Simulation summary

LDA run on Mo2N(11-20) surface (space group R-3m), film 7.3 angstroms in thickness finished: density of states within about 0.2 eV of the Fermi level = 0.902 states/eV per atom
LDA run on TaSiC2 (space group P3m1), neutral vacant C site (site 6 of 6), supercell of 36 atoms finished: density of states within about 0.4 eV of the Fermi level = 0.347 states/eV per atom
r2SCAN run on BaSrCd4As4 (space group P-3m1) finished: lattice constant a = 4.517 Å, lattice constant c = 15.19 Å
revPBE run on AuCu3-type ScIn3 (space group Pm-3m) (remark: doubtful: it includes the strain energy of another functional's geometry) finished: energy of formation = -0.3 eV per atom
r2SCAN run on Mg3ZnCd2Te6(0 1 0) surface (space group Cm), film 13.6 angstroms in thickness finished: surface energy = 0.3 J/m²
PBE run on In2AlAs3 (space group I-4m2), neutral As vacancy (next to 2 Al and 2 In), 30-atom cell finished: mean outward shift of the defect site's first shell of neighbours = -0.058 Å, largest shift of a host atom = 0.583 Å
SevenNet-0 (machine-learned potential) run on MoCrC2 (space group P-3m1) (remark: without LO-TO splitting) finished: top optical phonon = 658 cm⁻¹
rSCAN run on VCr2O6(0 0 1) surface (space group P42/mnm), film 4.3 angstroms in thickness finished: net moment = 0.6 μB per atom
LDA run on GeTe, (11-20)-oriented slab, ≈10 Å thick, Ge → Pb substitution at the outermost Ge sites finished: ionization potential = 4.4 eV
r²SCAN+D3(BJ) run on ZrTiO4(1 0 0) surface (space group Pmma), film 3.9 angstroms in thickness finished: calculated smallest direct gap = 3.573 eV [expt.: bulk ZrTiO4 (alloy, Pbcn): band gap 3.65 eV (diffuse reflectance at room temperature)]
PBE run on trigonal Te (space group P3121), (0001) surface, 9.9 Å film finished: work function = 4.6 eV [expt.: Te (P3121): work function 4.73 eV (approximate, photoelectric threshold)]
PBE run on SiGe7 (space group Cm), neutral vacant Si site, Si-rich limit, 32-atom supercell finished: defect formation energy = 2.0 eV
revPBE run on AgGaO2 (space group P3m1), (11-20) surface, 9.6 Å film (remark: doubtful: the cells may differ in a second way, such as a distortion that only some of them made, so their differences needn't come from the stated change) finished: calculated smallest direct gap = 0.304 eV [expt.: bulk AgGaO2 (β, cristobalite structure, Pna21): band gap 2.18 eV]
MACE-MPA-0 (machine-learned potential) run on SrHfZn2 (space group P4/mmm) finished: lowest optical phonon at the zone centre (negative if imaginary) = 72.38 cm⁻¹
HSE06@PBE run on Sn3SeTe2(11-20) surface (space group P-3m1), film 8.7 angstroms in thickness finished: electron affinity = 3.8 eV
PBE+D3(BJ) run on CrB-type SrSi finished: density of states within about 0.2 eV of the Fermi level = 0.351 states/eV per atom